DFT results

Compound	Symmetry	Case	lab value	Method	Remark	Result
Mg2CdZnS4	C2/m	-	-	DFT-PBEsol	doubtful	directionally averaged hole effective mass (harmonic mean) 0.884 mₑ
Au$_2$In$_2$O$_3$S$_3$	#5	+2% biaxial strain in the (100) plane, other dimensions held	-	SevenNet-0 (machine-learned potential)	-	strain energy per atom 3.757 meV per atom; average in-plane stress (tensile positive) 1.577 GPa
Bi3SbTe6	-	sheet	-	DFT-HSE06	-	computed E$_g$ 1.33 eV
Ge$_{11}$Si	#8	-	-	PET-OMAD-S (machine-learned potential)	-	V/N 22.5 Å3/atom
Pd5CuSn2	Pmm2	-	-	DFT-PBE	-	ρ 10.71 g cm⁻³; avg. NN distance r$_{NN}$ 2.769 Å; unit-cell parameter a 4.640 Å; cell length b 5.802 Å; c 4.799 Å; average of the 12 shortest interatomic distances from the Pd site 2.844 Å
rock-salt rubidium chloride	#225	+1.5% biaxial strain in the (001) plane	RbCl (Fm-3m): highest zone-centre phonon = 118 cm⁻¹ (film, far-infrared transmission)	DFT-PBEsol	without LO-TO splitting	highest-frequency Γ mode without LO–TO splitting 120 1/cm
β-germanium(IV) nitride	-	-	-	PET-MAD-S 1.6 (machine-learned potential)	-	V/N 12.3 Å3/atom
ordered Cd$_{0.5}$Hg$_{0.5}$I$_2$	#115	-2.25% biaxial strain in the (001) plane	-	PBE+D3(BJ)	-	unit-cell parameter a 4.301 Å; c 12.85 Å; ρ 5.730 g cm⁻³; avg. NN distance r$_{NN}$ 2.819 Å; d$_{min}$(Hg–first shell) 2.829 Å; largest Hg–ligand distance in the first coordination shell 2.829 Å
Ge$_2$CO$_2$	#119	-	-	PBE+D3(BJ)	doubtful	directionally averaged hole effective mass (harmonic mean) 0.653 mₑ; Hill shear modulus 43.93 GPa; VRH-averaged elastic modulus E 107.5 GPa; elastic constant C$_{44}$ 19.23 GPa
InNiAuMn	#215	-	-	DFT-PBEsol	-	net magnetization 0.99 μB/atom
Mo$_5$WNb	#42	-0.8% uniaxial strain along [001]	-	PET-OMAD-S (machine-learned potential)	-	V/N 15.6 Å3/atom
Ag$_3$Eu	#225	-	-	DFT-PBEsol	-	Fermi velocity averaged over the Fermi surface 2.533 10⁵ m/s; maximum local spin moment 6.499 μ_B
ordered Si$_{0.25}$Ge$_{0.75}$O$_2$	#71	-	-	MACE-MPA-0 (machine-learned potential)	-	V/N 9.3 Å3/atom
CsRbGe2Cl6	P4/mmm	-	-	DFT-PBE	doubtful: it includes the strain energy of another functional's geometry	formation energy -1.35 eV per atom
AgReO$_4$ (silver perrhenate)	#88	-	formation enthalpy = -176 kcal/mol (298 K)	DFT-PBEsol	-	formation energy -1.20 eV per atom
Co$_2$K$_4$Rb$_2$O$_5$	#136	-	-	PBE+U	-	net magnetization 0.00 μB/atom
Cu$_3$BiS$_3$	#148	+1.6% biaxial strain in the (0001) plane, other dimensions held	-	DFT-PBEsol	-	avg. NN distance r$_{NN}$ 2.404 Å; d$_{min}$(Bi–first shell) 2.854 Å; largest Bi–ligand distance in the first coordination shell 2.857 Å
MgSiO3	R32	-	MgSiO3 (Pbca): electronic permittivity = 2.66 (along c, 60 K, polarised infrared reflectance); MgSiO3 (enstatite (orthorhombic)): refractive index = 1.65 (at 589 nm, single value); MgSiO3 (enstatite, Pbca): size of the birefringence = 0.01 (at 589 nm)	DFT-PBEsol	-	lowest Γ-point phonon frequency excluding acoustic modes (imaginary reported as negative) 220.5 1/cm; mean high-frequency relative permittivity 3.263; isotropically averaged refractive index n(λ → ∞) 1.806; optical anisotropy Δn (n$_e$ − n$_o$) 0.011
V$_2$O$_4$Se	#12	at 6 GPa	-	DFT-PBEsol	-	unit-cell parameter a 8.224 Å; cell length b 6.796 Å; c 5.320 Å; ρ 3.459 g cm⁻³; avg. NN distance r$_{NN}$ 1.839 Å
ZnTe (zinc telluride)	#186	-	ZnTe (F-43m): volume = 28.22 Å³/atom (diffraction)	DFT-PBEsol	-	V/N 27.7 Å3/atom
BiCuRb$_2$Cl$_6$	#164	-	-	PBE+D3	doubtful: it includes the strain energy of another functional's geometry	formation energy -1.40 eV per atom
SiGe	Cm	-	-	DFT (LDA)	doubtful: it includes the strain energy of another functional's geometry	formation energy 0.01 eV per atom
AlHf$_2$C MAX phase	-	-	-	DFT-r2SCAN	-	formation energy -0.82 eV per atom
Pt$_2$ThGe$_2$	#129	+1% biaxial strain in the (001) plane	-	r2SCAN+D3(BJ)	-	DOS within ~0.2 eV of E$_F$ 0.354 states/eV per atom; average in-plane stress (tensile positive) 1.702 GPa